Simulation summary

Within SevenNet-0 (machine-learned potential), trigonal BaTiRuO$_{6}$ in P$\bar{3}$1c is found to have a volume of 15 Å³/atom.
Within HSE03, MgY2S3 in P-3m1 is found to have a volume of 20 Å³/atom.
Within PET-OMat-S+D3(BJ) (machine-learned potential), monoclinic ordered GaTa$_{0.25}$Nb$_{0.75}$O$_{4}$ in C2 is found to have a volume of 11 Å³/atom.
Within PBEsol, tetragonal K$_{2}$HgSiTe$_{4}$ in I$\bar{4}$2m is found to have a volume of 32 Å³/atom.
Within HSE06, hexagonal YNi$_{3}$B$_{2}$ in P6/mmm is found to have a volume of 11 Å³/atom.
Within HSE06+D3(BJ), monoclinic C$_{20}$H$_{8}$S$_{2}$ in P2$_{1}$/c (at 4.5 GPa) is found to have a volume of 9 Å³/atom. Measurements on C20H8S2 (P21/c) at ambient pressure find a volume of 10.75 Å³/atom (173 K, diffraction).
Within PBEsol, hexagonal TiS in P$\bar{6}$m2 (at 8 GPa) is found to have a volume of 14 Å³/atom. In the lab, TiS (R-3m) at ambient pressure shows a volume of 14.86 Å³/atom (diffraction).
orthorhombic CaCe$_{3}$Se$_{4}$ in Cmmm was studied in PBEsol, where its volume equals 25 Å³/atom.
monoclinic Lu$_{2}$Hf$_{2}$O$_{7}$ in C2/m was studied in MACE-MPA-0 (machine-learned potential), where its volume equals 16 Å³/atom.
Within HSEsol, trigonal Sr$_{3}$Bi$_{2}$ in P$\bar{3}$m1 is found to have a volume of 39 Å³/atom.
FeAu5Ag2 in I4/mmm was studied in r2SCAN+rVV10, where its volume equals 17 Å³/atom.
Fe2NiPb in P4/mmm was studied in WC, where its volume equals 14 Å³/atom.
cubic ZnNbF$_{6}$ in Fm$\bar{3}$m (-0.5% biaxial strain in the (001) plane) was studied in vdW-DF-C09, where its volume equals 16 Å³/atom.
tetragonal ordered LaPd$_{2}$Ga$_{0.5}$Al$_{1.5}$ in P$\bar{4}$m2 was studied in PBEsol, where its volume equals 19 Å³/atom.
trigonal HfTaSe$_{4}$ in P$\bar{3}$m1 (+0.5% biaxial strain in the (0001) plane) was studied in r2SCAN+D3(BJ), where its volume equals 24 Å³/atom.
Within r²SCAN, CsHSe in P21/m is found to have a volume of 34 Å³/atom.
tetragonal ordered PbHf$_{0.5}$Ti$_{0.5}$O$_{3}$ in P4/mmm was studied in r²SCAN, where its volume equals 13 Å³/atom.
tetragonal Ni$_{2}$Al$_{3}$ in I4/mmm (+2.4% uniaxial strain along [100]) was studied in N12, where its volume equals 12 Å³/atom.
Within r²SCAN, BaCaAsBr in R-3m is found to have a volume of 35 Å³/atom.
Within EAM (force field), orthorhombic Pt$_{5}$Al$_{3}$ in Cmmm (remark: doubtful: it relaxed to a cell whose proportions differ from the given one's by over 8%) is found to have a volume of 15 Å³/atom.
Within BLYP+D3(BJ), Se in R-3m (at 4 GPa) is found to have a volume of 24 Å³/atom. Experiment gives Se (P21/c) at ambient pressure a volume of 29.81 Å³/atom (299 K, diffraction).
rhombohedral Cd$_{4}$Be$_{3}$S$_{6}$Se in R3m was studied in PET-OMat-S+D3(BJ) (machine-learned potential), where its volume equals 20 Å³/atom.
Within EAM (force field), orthorhombic Fe$_{2}$CoPt$_{2}$Ni$_{3}$ in Pmmm (at 16 GPa) is found to have a volume of 11 Å³/atom.
Within PBEsol, tetragonal Cs$_{2}$NaSbO$_{4}$ in I$\bar{4}$ is found to have a volume of 21 Å³/atom.